First-principles data

In the lab, unstrained InP (F-43m) shows a volume of 25.41 Å³/atom (diffraction).
Task: estimate the Vashishta (force field) result for wurtzite InP in P63mc (+2% uniaxial strain along [0001]).
Answer: volume per atom 26.0 Å³ per atom

Q: What does PET-OMat-S (machine-learned potential) give for ordered PdNiGe0.5Si1.5 in Pm?
A: The volume per atom is 14.0 Å³ per atom.

Q: What does DFT-PBEsol give for TaV2NbSi4 in Pmmm (at 12 GPa)?
A: The calculated bandgap is 0.00 eV.

Q: What does DFT (r2SCAN) give for PdPt3GeSi3 in Pm (-1% uniaxial deformation along [010])?
A: The maximum distance from Pt to its first-shell neighbors is 3.017 angstrom and the strain averaged over the two transverse directions is 0.342 %.

Task: estimate the DFT-PBEsol result for Zn3Zr in I4/mmm.
Answer: ρ 7.486 g/cc, avg. NN distance rNN 2.738 angstrom, unit-cell edge length a 4.139 angstrom, unit cell dimension c 14.89 angstrom and avg. NN distance at the Zn site (12 neighbors) 2.832 angstrom

Q: What does DFT-PBEsol give for CsCl-type nickel monoaluminide?
A: The density of states within about 0.2 eV of the Fermi energy is 0.406 states/eV per atom, the average electron speed at the Fermi level is 7.475 10⁵ m/s, the Drude plasma energy ħω_p averaged over directions is 7.268 eV and the ρ × λ (directional average) is 7.247 10⁻¹⁶ Ω m².

Q: What does DFT (r2SCAN) give for VNb4HfN6 in P3m1?
A: The density of states within about 0.4 eV of the Fermi energy is 0.517 states/eV per atom.

Q: What does DFT-PBEsol give for ScInO3 in R32?
A: The ρ is 5.677 g/cc, the avg. NN distance rNN is 2.092 angstrom, the unit-cell edge length a is 5.399 angstrom, the unit cell dimension c is 14.45 angstrom and the avg. NN distance at the Sc site (6 neighbors) is 2.123 angstrom.

Task: estimate the r²SCAN+rVV10 result for ordered Ga0.6Al0.4Sb in Imm2 (remark: doubtful: it includes the strain energy of another functional's geometry).
Answer: E_f -0.21 eV per atom

Task: estimate the DFT-PBEsol result for Re2GaCsO6 in P4/mmm (remark: doubtful).
Answer: net magnetic moment μ 0.03 Bohr magnetons per atom

In the lab, SiC (3C, F-43m) shows a smallest direct gap of 6.0 eV (298 K).
Task: estimate the revPBE result for 10H-carborundum in P3m1.
Answer: calculated smallest valence-to-conduction band gap at the same k-point 3.120 eV

Task: estimate the DFT-PBE result for Pb2SnHfO6 in R3m.
Answer: ρ 9.276 g/cc, avg. NN distance rNN 2.138 angstrom, unit-cell edge length a 5.862 angstrom and unit cell dimension c 14.57 angstrom

Measurements on ZnTe (P63mc) find a volume of 27.59 Å³/atom (diffraction).
Task: estimate the PW91 result for hexagonal zinc telluride in P63mc.
Answer: volume per atom 29.5 Å³ per atom

Experimentally, unstrained ScAlO3 (perovskite, Pnma) has a density of 4.28 g/cm³.
Q: What does DFT-PBE give for ScAlO3 in R32 (+1.5% biaxial strain in the (10-10) plane)?
A: The unit cell dimension c is 13.88 angstrom, the ρ is 3.808 g/cc, the avg. NN distance rNN is 1.971 angstrom, the shortest Sc–neighbor distance in the first coordination shell is 2.029 angstrom, the maximum distance from Sc to its first-shell neighbors is 2.249 angstrom and the strain along the (10-10) plane normal is -1.071 %.

Q: What does PET-OMat-S (machine-learned potential) give for AlGa3N2AsP in Cm (+0.75% (010) biaxial strain)?
A: The volume per atom is 16.5 Å³ per atom.

Task: estimate the PBE0@PBE result for ordered LiGa0.5Al0.5O2 in C2/m (-1% (001) biaxial strain).
Answer: calculated smallest valence-to-conduction band gap at the same k-point 7.269 eV

Task: estimate the GW (G0W0 from PBE) result for ordered In0.5Al0.5Sb in R3m (under 8 GPa pressure).
Answer: calculated smallest valence-to-conduction band gap at the same k-point 1.711 eV

Task: estimate the PET-MAD-S 1.6 (machine-learned potential) result for ordered GeS0.125Se0.375Te0.5 in C2/m.
Answer: G_VRH 36.74 GPa and E_Hill 90.22 GPa

In the lab, Ta5Si3 (I4/mcm) shows a volume of 15.44 Å³/atom (diffraction).
Task: estimate the MACE-MPA-0 (machine-learned potential) result for tetragonal pentatantalum trisilicide (initial space group Fmmm, No. 69).
Answer: volume per atom 15.8 Å³ per atom

Q: What does rigid-ion Morse (force field) give for Li2SiO3 in Cmc21?
A: The bulk modulus K is 86 GPa.

Q: What does DFT-PBEsol give for Co2Ta in Fd-3m (-0.5% (111) biaxial strain) (remark: doubtful)?
A: The half-trace of the in-plane stress tensor (compression negative) is -2.830 GPa.

Task: estimate the DFT-PBE result for Zn3Pt3Ge2 in Pm (-0.8% (001) biaxial strain).
Answer: calculated bandgap 0.00 eV

Task: estimate the DFT-PBE result for Zn2As3I in C2/c (+0.75% uniaxial deformation along [010]).
Answer: E_strain 0.220 meV per atom and longitudinal stress in uniaxial tension (+) or compression (−) 0.451 GPa

Task: estimate the DFT-PBE result for CsAlSeTe in Fmmm (+3% uniaxial strain along [010]).
Answer: unit-cell edge length a 6.990 angstrom, unit-cell edge length b 12.79 angstrom, unit cell dimension c 12.99 angstrom, ρ 4.190 g/cc, avg. NN distance rNN 2.771 angstrom and shortest Cs–neighbor distance in the first coordination shell 3.495 angstrom

Q: What does PET-OMat-S (machine-learned potential) give for ordered Cd0.4Zn0.6O in Immm (under 4 GPa pressure)?
A: The volume per atom is 11.8 Å³ per atom.

Task: estimate the DFT-PBE result for Co3Ni2Si10 in C2/m (+3% uniaxial strain along [010]).
Answer: calculated bandgap 0.00 eV

Task: estimate the PBE+U result for CoFe3Cs2F10 in P-1.
Answer: E_f -2.65 eV per atom

Q: What does DFT-PBEsol give for ordered AlP0.75As0.25 in I-42m?
A: The lowest Γ-point phonon frequency excluding acoustic modes (imaginary reported as negative) is 119.5 cm⁻¹, the mean electronic dielectric constant ε∞ is 8.618 and the directionally averaged long-wavelength refractive index is 2.936.

Q: What does DFT-PBE give for Ti2MoHfO8 in Cmmm?
A: The net magnetic moment μ is 0.16 Bohr magnetons per atom.

Q: What does r²SCAN+rVV10 give for Sn2Ge2SSe3 in Pm (at 1.5 GPa)?
A: The volume per atom is 23.8 Å³ per atom.

Task: estimate the DFT-PBE result for cubic zinc(II) selenide (-1% (001) biaxial strain) (remark: doubtful).
Answer: strain along the (001) plane normal 1.130 %

Q: What does DFT-PBEsol give for W2InCuO8 in P2 (-1% uniaxial deformation along [001])?
A: The unit-cell edge length a is 4.799 angstrom, the unit-cell edge length b is 5.813 angstrom, the unit cell dimension c is 4.936 angstrom, the ρ is 8.130 g/cc, the avg. NN distance rNN is 1.896 angstrom and the shortest Cu–neighbor distance in the first coordination shell is 2.054 angstrom.